Calculated properties

At the MVS level, the gold gallium sulfide AuGaS$_{2}$ in No. 122 shows a harmonic average of the effective mass of holes over crystal directions of 0.497 m_0.
According to DFT (r2SCAN), intermetallic HgNi in No. 221 (remark: without LO-TO splitting) has a maximum zone-center phonon frequency (no LO-TO splitting) of 176 cm-1.
At the DFT (r2SCAN) level, In$_{5}$NP$_{2}$As$_{2}$ in No. 160 (at 1 gigapascals) shows a lowest zone-center optical phonon frequency (negative if imaginary) of 32.43 cm-1.
At the rVV10 level, SiI4 in I-42m shows a theoretical E$_{g}$^dir of 2.095 eV.
According to HSE12, hexagonal Co2Ge in P63/mmc (remark: without LO-TO splitting) has a maximum zone-center phonon frequency (no LO-TO splitting) of 310 cm-1.
At the DFT (r2SCAN) level, As2 H2 K3 Rb1 Zn2 in #6 (-3.6% [001] uniaxial strain) (remark: without LO-TO splitting) shows a maximum zone-center phonon frequency (no LO-TO splitting) of 1292 cm-1.
According to BEEF-vdW, LuCuGe in P63/mmc has an E$_{form}$ of -0.6 eV atom⁻¹.
According to r2SCAN+D3(BJ), the hafnium tantalum niobium carbide HfTaNbC$_{3}$ in No. 44 (-0.5% uniaxial strain parallel to [100]) has a DOS within ~0.2 eV of E$_{F}$ of 0.281 states/eV per atom.
At the HSE06+BSE level, Cd2ZrO4 in Pbam shows a 589 nm refractive index with excitonic contributions included of 2.293.
At the DFT (r2SCAN) level, Ga$_{4}$PAs$_{2}$Sb in No. 82 shows an electron effective mass m* of 0.06 m_0.
In the lab, Pb (P63/mmc) shows a = 3.48, c = 5.59 Å (diffraction). In the lab, Pb (fc cubic, Fm-3m) shows a density of 11.3 g/cm³ (293 K). According to DFT (r2SCAN), hcp Pb has a unit cell dimension a of 3.510 angstrom, a cell parameter along the c axis of 5.802 angstrom, a crystallographic density D$_{x}$ of 11.11 g/cm^3 and a mean nearest-neighbour (NN) spacing of 3.510 angstrom.
According to DFT (PBEsol), the lutetium titanium tantalum oxide LuTi$_{2}$TaO$_{8}$ in No. 119 has an electron effective mass m* of 1.03 m_0.
According to hybrid DFT (HSE06), intermetallic In$_{3}$Ga$_{2}$Bi$_{5}$ in No. 160 has an E$_{form}$ of 0.0 eV atom⁻¹.
At the hybrid DFT (HSE06) level, the lithium scandium lead oxide LiScPb$_{2}$O$_{6}$ in No. 146 (+0.8% uniaxial strain parallel to [11$\bar{2}$0]) shows a theoretical E$_{g}$^dir of 2.265 eV.
According to hybrid DFT (HSE06), Hg$_{2}$Zn$_{4}$S$_{3}$Se$_{3}$ in No. 156 (+2% uniaxial strain parallel to [0001]) (remark: without LO-TO splitting) has a maximum zone-center phonon frequency (no LO-TO splitting) of 320 cm-1.
According to PET-OMat-S (machine-learned potential), TaV4Mo3 in P4/mmm has an E$_{form}$ of -0.1 eV atom⁻¹.
According to DFT (LDA), the rubidium magnesium thallium fluoride RbMgTlF$_{4}$ in No. 107 (biaxial ε$_{∥}$ = +1.2%, (001) plane) has a mean atomic volume of 15 Å³ per atom.
At the r2SCAN+D3(BJ) level, Zr4P2Se3S in Pm (-0.75% uniaxial strain along [100]) shows a mean atomic volume of 22 Å³ per atom.
At the DFT (r2SCAN) level, the silver tin antimonide AgSnSb in No. 216 (remark: doubtful: differences from other cells or methods may come from unequal k-meshes, smearings or other settings; without LO-TO splitting) shows a maximum zone-center phonon frequency (no LO-TO splitting) of 105 cm-1.
According to SCAN, TaSi$_{2}$C$_{3}$ in No. 156 (+1% uniaxial strain parallel to [0001]) has a DOS within ~0.2 eV of E$_{F}$ of 0.361 states/eV per atom.
At the DFT (r2SCAN) level, Si$_{4}$C$_{3}$Ge in No. 215 (remark: metallic, and in good metals electrons carry most of the heat; the lattice part leaves out scattering by electrons, so may be too high) shows a lowest zone-center optical phonon frequency (negative if imaginary) of 215.7 cm-1, a Tr(κ$_{L}$)/3 at 300 K of 68.20 W/(m·K) and an average κ$_{L}$ at 300 K (isotopically pure) of 79.80 W/(m·K).
At the B3LYP level, the mercury vanadium oxide HgV$_{2}$O$_{6}$ in No. 38 shows a theoretical E$_{g}$^dir of 3.097 eV.
At the PBEsol+D3(BJ) level, Mg4ZnO5 in I4/mmm (at 12 GPa) shows a theoretical E$_{g}$^dir of 4.210 eV.
When Ba2BiTaO6 (R-3) is measured, the band gap is 3.2 eV (film, 40 nm, optical absorption). According to M05, Ba2BiTaO6 in C2/m has a theoretical E$_{g}$^dir of 4.548 eV.